Simulation summary

According to DFT-HSE06, Ti3MoAl2 in P4/mmm, No. 123 has a calculated Eg of 0.00 eV.

Experimentally, SrNbNO2 (perovskite) at ambient pressure has an optical gap of 1.8 eV (powder, approximate value). At the rMS-RPBEl level, SrNbNO2 in Ima2 (at 5 GPa) shows a calculated Eg of 1.62 eV.

At the PBEsol+DMFT level, Fe5Pt4Ni in P4/mmm shows a largest screened d-shell local moment in the paramagnetic phase of 2.638 Bohr magnetons and a max. d-shell μ_inst of 2.850 Bohr magnetons.

At the DFT-HSE06 level, Li2MgSiS4 in I-4, No. 82 (-1% (001) biaxial strain) shows a CBM effective mass of 0.48 m_0.

At the EAM (force field) level, Cu3Ag in Pmm2 shows a compression modulus of 114 GPa.

Experimentally, TaC (Fm-3m) has a volume of 11.04 Å³/atom (diffraction). According to DFT-PBEsol, rock-salt TaC in Fm-3m has a V/N of 10.9 Å3/atom.

According to B1WC, C10H4Cl2N2S in P-1 (at 6 GPa) has a calculated Eg of 1.93 eV.

According to AM05, ZrNi4Zn2Ge in P4/mmm, No. 123 has a formation energy from the elements of -0.34 eV atom⁻¹.

Experimentally, Cr2TeO6 (P42/mnm) has a volume of 10.35 Å³/atom (diffraction). According to DFT-PBEsol, Cr2TeO6 in P42/mnm, No. 136 (in the ferromagnetic phase) has a V/N of 10.4 Å3/atom.

At the DFT-r2SCAN level, SrAg6Sn2 in P4/mmm shows a density of electronic states g(E) within roughly 0.2 eV on either side of the Fermi level of 0.277 states/eV per atom.

At the DFT-r2SCAN level, Hf3RhFe2Al3 in P-62m, No. 189 shows a density of electronic states g(E) within roughly 0.2 eV on either side of the Fermi level of 0.727 states/eV per atom, a polycrystalline shear modulus in the Voigt-Reuss-Hill approximation of 59.66 GPa, a Young's modulus (Voigt–Reuss–Hill average) of 159.4 GPa, a second-order elastic constant C11 of 234.5 GPa, a second-order elastic constant C12 of 118.1 GPa and a second-order elastic constant C13 of 143.0 GPa.

Experiment gives Hf5Ga3 (P63/mcm) a volume of 19.48 Å³/atom (diffraction). At the DFT-r2SCAN level, Hf5Ga3 in P63/mcm, No. 193 shows a V/N of 19.4 Å3/atom.

According to WC, MgHg2S3 in Cm, No. 8 (Cm configuration) (remark: doubtful: it includes the strain energy of another functional's geometry) has a formation energy from the elements of -0.61 eV atom⁻¹.

According to PBEsol+U, La6InSe8 in Fm-3m has a density of electronic states g(E) within roughly 0.4 eV on either side of the Fermi level of 0.409 states/eV per atom.

At the DFT-r2SCAN level, LaMn2Si2N in Cmmm, No. 65 (remark: doubtful: it includes the strain energy of another functional's geometry) shows a formation energy from the elements of -0.65 eV atom⁻¹.

At the LDA+U level, HoBi2O4Cl in P4/mmm, No. 123 shows a largest single-site spin moment (m_max) of 3.928 Bohr magnetons.